DFT results

* Cd₃Ba₄O₄S₃ in No. 186: hybrid DFT (HSE06) calculated band gap 3.06 eV
* CuMoTe2Cl in P-3m1: hybrid DFT (HSE06) calculated band gap 1.22 eV
* LiRhTl2 in Fm-3m: DFT (r2SCAN) calculated band gap 0.00 eV
* HSBr in No. 4: hybrid DFT (HSE06) calculated band gap 2.67 eV
* SnCs₂O₂S in No. 63: hybrid DFT (HSE06) calculated band gap 3.63 eV
* PbSiAs₂ in No. 122: r2SCAN+rVV10 calculated band gap 0.18 eV
* GeI₂ (germanium diiodide) in No. 186: r2SCAN+rVV10 calculated band gap 2.19 eV; vs lab value: GeI2 (P-3m1): band gap = 2.59 eV (optical measurement)
* Sr2CrVN5 in Cc: DFT (r2SCAN) calculated band gap 0.50 eV
* Sc3Ni2GaAl3 in P-6: DFT (r2SCAN) calculated band gap 0.00 eV
* TlKO₂ in No. 140: r2SCAN+rVV10 calculated band gap 1.20 eV
* CrK₂O₃ in No. 63: hybrid DFT (HSE06) calculated band gap 3.14 eV
* NaBeP in P63/mmc: hybrid DFT (HSE06) calculated band gap 2.19 eV